rhombohedral ordered Cs0.5Rb0.5I (R-3m) was studied in hybrid DFT (HSE06), where its volume per atom equals 55.9 Å3/atom.
Within r2SCAN+U, rhombohedral F12NaNi3 (R-3) is found to have a volume per atom of 11.7 Å3/atom.
Within r2SCAN+rVV10, trigonal BiMg3Sb (P3m1) is found to have a volume per atom of 26.7 Å3/atom.
monoclinic Ag2S4ScV (C2/m) was studied in DFT (r2SCAN), where its volume per atom equals 21.3 Å3/atom.
tetragonal CuHgO2 (I41/a) was studied in DFT (r2SCAN), where its volume per atom equals 12.9 Å3/atom.
Within DFT (PBE), KBa2Zn3Si3 (P-62m) is found to have a volume per atom of 27.0 Å3/atom.
monoclinic AsCrMnO5 (C2/c) was studied in DFT (r2SCAN), where its volume per atom equals 11.8 Å3/atom.
cubic Pd3Sb4Y4 (P-43m) was studied in DFT (PBE), where its volume per atom equals 25.2 Å3/atom.
Within r2SCAN+rVV10, monoclinic Br6K2Sn (Pc) is found to have a volume per atom of 35.0 Å3/atom.
tetragonal Mg13Ni2Pb2 (I4/mmm) (nonmagnetic calculation) was studied in DFT (r2SCAN), where its volume per atom equals 21.2 Å3/atom.
Pd3P (Pnma) was studied in DFT (PBE), where its volume per atom equals 14.9 Å3/atom. In experiments on it, the volume is 14.35 Å³/atom (diffraction).
Within r2SCAN+rVV10, monoclinic Br6CsSrY (Pc) is found to have a volume per atom of 39.8 Å3/atom.
cubic Cl3CsSr (nonmagnetic calculation) was studied in DFT (r2SCAN), where its volume per atom equals 36.5 Å3/atom.
Within DFT (PBE), tetragonal C5HfTa4 (I4/m) is found to have a volume per atom of 11.4 Å3/atom.
Ni2NbSn (Fm-3m) was studied in DFT (PBE), where its volume per atom equals 14.9 Å3/atom. In the lab, Ni2NbSn (Fm-3m) shows a volume of 14.74 Å³/atom (diffraction).
Within r2SCAN+U, triclinic CuO6V2 (P-1) is found to have a volume per atom of 12.3 Å3/atom.
hexagonal Mg3Pd (P63/mmc) was studied in DFT (r2SCAN), where its volume per atom equals 19.4 Å3/atom. In the lab, Mg3Pd (P63cm) shows a volume of 19.39 Å³/atom (293 K, diffraction).
CsEuCl3 (Pm-3m) was studied in DFT (r2SCAN), where its volume per atom equals 35.7 Å3/atom.
Within DFT (r2SCAN), NiMn2Se3 (P63/mcm) is found to have a volume per atom of 18.8 Å3/atom.
Within DFT (r2SCAN), orthorhombic Cu2K2Se4Ti (P222) is found to have a volume per atom of 24.4 Å3/atom.
Within DFT (r2SCAN), orthorhombic Fe2GeS4 (Pmn21) is found to have a volume per atom of 21.2 Å3/atom.
Within r2SCAN+U, trigonal Cl6Hf2Mn (P-3m1) is found to have a volume per atom of 22.3 Å3/atom.
Within DFT (r2SCAN), monoclinic CaMgN3V (Cc) is found to have a volume per atom of 13.5 Å3/atom.
Within r2SCAN+D4, trigonal AlCl2ScTe2 (P3m1) is found to have a volume per atom of 30.2 Å3/atom.